1. CrTi₂Te₆ (P-3m1, #164): r²SCAN+rVV10 net magnetic moment 0.28 μB per atom
2. Zr2MoAl (P4/mmm): r2SCAN wavelength (dip in reflectance) 530 nm, reflectance (dip in reflectance) 52 %
3. Re4Xe3O10F14 (P-1): r²SCAN+rVV10 electrons per atom (filled shells, Re 5d) 3.7, band centre from the valence band top (filled shells, Re 5d) -5.75 eV, electrons per atom (filled shells, Xe 5p) 4.7, band centre from the valence band top (filled shells, Xe 5p) -2.89 eV, electrons per atom (filled shells, O 2p) 4.5, band centre from the valence band top (filled shells, O 2p) -3.00 eV
4. MgZrIn₂ (P4/mmm, #123): r2SCAN mean interband ε2 from 800 to 2500 nm 17
5. GeH2At2 (C2/m): r²SCAN+rVV10 electron mass within layers 0.17 m_e, electron density of states mass 0.34 m_e, effective density of conduction states at 300 K 5.1e+18 per cm³, distance to the next conduction band 0.77 eV, hole mass 1.1 m_e, hole mass within layers 0.73 m_e
6. Sr₁₂Ca₃Mg (P4/mmm, #123): r2SCAN field gradient Vzz (Mg) 0.47 ×10²¹ V/m², field gradient's asymmetry (Mg) 0.00, quadrupole coupling size (Mg) 2.28 MHz, highest NQR line (Mg) 0.684 MHz
7. La₁₀RuAl₃ (P6₃/mmc, #194): r2SCAN volume 31.7 Å³ per atom
8. La₃Ag₂In₂ (C2/m, #12): r2SCAN interband ε2 (0.5 eV) 65, interband ε2 (0.75 eV) 52, interband ε2 (1 eV) 37, interband ε2 (1.25 eV) 27, interband ε2 (1.5 eV) 23, interband ε2 (2 eV) 14
9. InGaI₂ (R-3m, #166): r²SCAN+rVV10 distance to the next valence band 2.11 eV
10. Fe₃Al₂Ge₃ (P-1, #2): r2SCAN elastic constant (C11) 228 GPa, elastic constant (C12) 57.1 GPa, elastic constant (C13) 33.5 GPa, elastic constant (C22) 225 GPa, elastic constant (C23) 49.2 GPa, elastic constant (C33) 220 GPa
11. Pt3AuZn2 (P4/mmm): r2SCAN shear modulus 52.2 GPa, Young's modulus 144 GPa, Poisson ratio 0.38, density 17 g/cm³, hydrostatic bulk modulus 198 GPa, universal anisotropy index 1.2
12. cubic perovskite CsMnCl₃: r²SCAN+U+rVV10 energy above hull 0.0 meV/atom, density 3.70 g/cm³ [experimental value: CsMnCl3 (CsMnCl3 I (rhombohedral, 9-layer), R-3m): density 3.48 g/cm³ (immersion)]
13. Sc4AsTe2Se (P2/m): r2SCAN states at the Fermi level 0.49 per eV per atom
14. BaZnGa₂ (R-3m, #166): r2SCAN permittivity at 633 nm (ε1) -0.35, permittivity at 633 nm (ε2) 13
15. MgHfAuIn (P4mm): r2SCAN unscreened plasma energy of free electrons 4.75 eV, least unscreened plasma energy over polarisations 4.61 eV, lowest plasmon 11.83 eV, plasmonic quality −ε1/ε2 at 633 nm 0.14, sunlight absorbed by an opaque piece 39 %, daylight through a 10 nm film 19 %
16. La₂Ru₃Ge (R-3m, #166): r2SCAN mean Bader charge (La) 1.24 e, mean Bader charge (Ru) -0.72 e, mean Bader charge (Ge) -0.31 e
17. CaMgSnO4 (Imma): r2SCAN mean Bader charge (Ca) 1.57 e, mean Bader charge (Mg) 1.76 e, mean Bader charge (Sn) 2.51 e, mean Bader charge (O) -1.46 e
18. K₃TlFe₂Cl₉ (Cm, #8): HSE06 sizes of the largest moments within atomic spheres (Fe) 4.07 μB, sizes of the largest moments within atomic spheres (Cl) 0.11 μB
19. Y₆Zn₅Ge (Cmmm, #65): r2SCAN colour CIELAB (L*) 78, colour CIELAB (a*) 1, colour CIELAB (b*) 1, colour CIELAB (C*) 1
20. NaPbAs (P63mc): r²SCAN shifted to the HSE06 gap + SOC refractive index at 589 nm (across c) 4.51, refractive index at 589 nm (along c) 3.44
21. Cu₂Zn₃(AsO₄)₄ (P1, #1): r2SCAN elastic constant (C45) 0.1 GPa, elastic constant (C46) 0.8 GPa, elastic constant (C56) 8.2 GPa
22. Mn₂TiGa (P4/mmm, #123): r2SCAN log moment slope with log volume 1.66, hydrostatic bulk modulus 105 GPa
23. Ti3TaC2As2 (P3m1): r2SCAN elastic constant (C11) 285 GPa, elastic constant (C12) 135 GPa, elastic constant (C13) 139 GPa, elastic constant (C33) 341 GPa, elastic constant (C44) 171 GPa, elastic constant (C14) -6.9 GPa
24. Sr₂Cu₂CoAlO₇ (Ima2, #46): r²SCAN+U formation energy -2.07 eV per atom
25. Ti₄SiC₂ (Cmcm, #63): r2SCAN wavelength (dip in reflectance) 660 nm, reflectance (dip in reflectance) 43 %
26. Ca₂Al₂Hf₂O₉ (Pbcn, #60): r2SCAN volume 12.5 Å³ per atom
27. DyOI (P4/nmm, #129): r²SCAN+rVV10 electron mass (in the ab plane) 2.3 m_e, electron mass (along c) 1.2 m_e
28. YNi₆Ga₆ (Immm, #71): r2SCAN formation energy -0.48 eV per atom
29. C₁₁H₁₀N₂O₆ (P-1, #2): r²SCAN+rVV10 electron density of states mass 15 m_e, effective density of conduction states at 300 K 1.4e+21 per cm³, distance to the next conduction band 0.10 eV, hole density of states mass 18 m_e, effective density of valence states at 300 K 1.8e+21 per cm³, distance to the next valence band 0.05 eV
30. BaSrAuIn (Amm2, #38): r2SCAN shear modulus 10.4 GPa, Young's modulus 27.4 GPa, Poisson ratio 0.32, density 6.28 g/cm³, hydrostatic bulk modulus 24.9 GPa, universal anisotropy index 0.58
31. CaRuO₃ (R-3c, #167): r2SCAN volume 11.4 Å³ per atom [experimental value: CaRuO3 (Pnma): volume 11.29 Å³/atom (diffraction)]
32. CaB₂C (P4₂/mbc, #135): r2SCAN field gradient Vzz (Ca) -1.54 ×10²¹ V/m², field gradient's asymmetry (Ca) 0.71, quadrupole coupling size (Ca) 1.52 MHz, highest NQR line (Ca) 0.309 MHz, field gradient Vzz (C) 3.49 ×10²¹ V/m², field gradient's asymmetry (C) 0.03